{"formula": "SnGeSi", "sg": "C2/m", "xc": "PBEsol", "volume per atom [Å^3/atom]": 25.3}
{"formula": "ordered Cd0.5Hg0.5S", "sg": "No. 156", "case": "+2.4% (0001) biaxial strain, out-of-plane dimension fixed", "xc": "PBEsol", "strain energy [meV atom⁻¹]": 11.13, "avg. in-plane stress (+ = tension) [GPa]": 2.992}
{"formula": "Al4NAs2Sb", "sg": "I-4", "xc": "r2SCAN", "E_form [eV atom⁻¹]": -0.56}
{"formula": "BeCd3Te3Se", "sg": "R3m", "xc": "PBEsol", "direction-averaged hole mass m_h (harmonic mean) [m_e]": 0.324, "G_H [GPa]": 18.30, "E_Hill [GPa]": 48.68, "maximum phonon frequency at Γ (simulation cell) [1/cm]": 418.6, "excess enthalpy over a mechanical mixture of P-43m BeCd3Se4 and P-43m BeCd3Te4 [meV atom⁻¹]": 11.84, "Hill-averaged Poisson ratio": 0.330}
{"formula": "SrAlN", "sg": "No. 129", "xc": "HSE06", "volume per atom [Å^3/atom]": 18.7}
{"formula": "orthorhombic potassium cyanide", "sg": "No. 59", "case": "+2.25% shear, axes [001] and [100]", "xc": "r2SCAN", "remark": "without LO-TO splitting", "maximum zone-center phonon frequency (no LO-TO splitting) [1/cm]": 2143}
{"formula": "BaPt2Zn2", "sg": "No. 139", "case": "pressurized to 2 GPa", "xc": "r2SCAN", "volume strain ε_V [%]": -2.095}
{"formula": "TiV2RuN4", "sg": "No. 164", "xc": "SevenNet-0 (machine-learned potential)", "volume per atom [Å^3/atom]": 9.5}
{"formula": "ScSb (scandium monoantimonide)", "sg": "No. 194", "case": "pressurized to 0.5 GPa", "xc": "HSEsol", "calculated electronic band gap [eV]": 0.00}
{"formula": "hexagonal triberyllium dinitride", "case": "biaxially strained by -1.2% in the (0001) plane", "xc": "PET-OMAD-S (machine-learned potential)", "volume per atom [Å^3/atom]": 6.6, "lab value": "unstrained Be3N2 (Ia-3): volume = 6.75 Å³/atom (diffraction)"}
{"formula": "Cd4Hg3S6Se", "sg": "No. 160", "case": "pressurized to 2 GPa", "xc": "PBEsol", "volume per atom [Å^3/atom]": 24.7}
{"formula": "MoIr2Al", "sg": "No. 123", "case": "in the unit cell of MoNi2Al", "xc": "r2SCAN", "remark": "without LO-TO splitting", "maximum zone-center phonon frequency (no LO-TO splitting) [1/cm]": 468}
{"formula": "ZnAlAsS", "sg": "R3m", "case": "+3% biaxial strain in the (10-10) plane, other dimensions held", "xc": "HSEsol", "calculated lowest direct bandgap [eV]": 1.764}
{"formula": "ordered CsBr0.75I0.25", "sg": "No. 65", "case": "in the unit cell of Fr4Br3I", "xc": "r2SCAN", "mean nearest-neighbour distance [Å]": 3.755, "mean bond length between the Cs site and its 6 nearest neighbours [Å]": 3.797}
{"formula": "CsRbNa2S2", "sg": "No. 99", "xc": "PBEsol", "elastic stiffness coefficient c13 [GPa]": 18.31, "elastic stiffness coefficient c33 [GPa]": 34.88, "elastic stiffness coefficient c44 [GPa]": 9.94, "Hill-averaged Poisson ratio": 0.286, "longitudinal sound velocity v_l (polycrystalline) [km s⁻¹]": 3.491, "transverse elastic wave velocity in the polycrystal [km s⁻¹]": 1.911}
{"formula": "InBi (indium monobismuthide)", "sg": "No. 129", "xc": "rev-vdW-DF2", "average DOS within approximately ±0.2 eV of the Fermi level [states/eV per atom]": 0.273, "average v_F [10⁵ m/s]": 6.378}
{"formula": "RhAsTe", "sg": "No. 31", "xc": "r2SCAN", "remark": "without LO-TO splitting", "maximum zone-center phonon frequency (no LO-TO splitting) [1/cm]": 252}
{"formula": "TiRuPdGa", "sg": "No. 119", "case": "in the unit cell of ZrRuPdGa", "xc": "PBEsol", "remark": "doubtful: two programs disagree under PBEsol", "bulk resistivity × MFP, basal plane [10⁻¹⁶ Ω m²]": 102.3}
{"formula": "CuAgGa4As2S4", "sg": "No. 21", "xc": "r2SCAN", "volume per atom [Å^3/atom]": 21.0}
{"formula": "Cd3HgSSe3", "sg": "Amm2", "xc": "MACE-MPA-0 (machine-learned potential)", "volume per atom [Å^3/atom]": 29.5}
{"formula": "Ba4P2IBr", "sg": "No. 10", "xc": "PBEsol", "remark": "without LO-TO splitting", "maximum zone-center phonon frequency (no LO-TO splitting) [1/cm]": 225}
{"formula": "YCuOS", "sg": "No. 129", "case": "pressurized to 5 GPa", "xc": "r2SCAN+SOC", "volume per atom [Å^3/atom]": 14.5}
{"formula": "SrLi2GeS2Se2", "sg": "C2", "case": "-1% biaxial strain in the (001) plane", "xc": "MS0", "calculated electronic band gap [eV]": 2.29}
{"formula": "MgPbP2", "sg": "No. 122", "xc": "r2SCANh", "calculated lowest direct bandgap [eV]": 1.170}
{"formula": "CuAgHgSnSe2Te2", "sg": "No. 5", "case": "biaxially strained by +0.8% in the (010) plane", "xc": "PET-OMat-S (machine-learned potential)", "lowest zone-center optical phonon frequency (negative if imaginary) [1/cm]": 26.26}
{"formula": "ordered In0.75Ga0.25", "sg": "No. 221", "xc": "PBEsol", "lowest zone-center optical phonon frequency (negative if imaginary) [1/cm]": 55.50}
{"formula": "LaScS2", "sg": "No. 123", "xc": "PBEsol", "bulk modulus B_0 [GPa]": 93}
{"formula": "wurtzite ZnS", "sg": "P63mc", "case": "+2.25% uniaxial strain along [1-100]", "xc": "PBEsol", "strain energy [meV atom⁻¹]": 2.672, "uniaxial stress (+ tensile, − compressive) [GPa]": 2.110}
{"formula": "CaNi2Si", "sg": "Pmmn", "xc": "r2SCAN", "D_calc [g/cm³]": 4.583, "mean nearest-neighbour distance [Å]": 2.448, "a [Å]": 3.950, "b-axis length [Å]": 6.368, "c-axis lattice parameter [Å]": 5.346, "mean bond length between the Ca site and its 14 nearest neighbours [Å]": 3.182}
{"formula": "Hg2B", "sg": "P-3m1", "xc": "r2SCAN", "average DOS within approximately ±0.2 eV of the Fermi level [states/eV per atom]": 0.316}
{"formula": "Sr4Au2N", "sg": "No. 139", "xc": "HSE06", "calculated electronic band gap [eV]": 0.00}
{"formula": "RuB2", "sg": "Pmmn", "case": "+1% biaxial strain in the (100) plane", "xc": "HSE06", "lowest zone-center optical phonon frequency (negative if imaginary) [1/cm]": 151.3}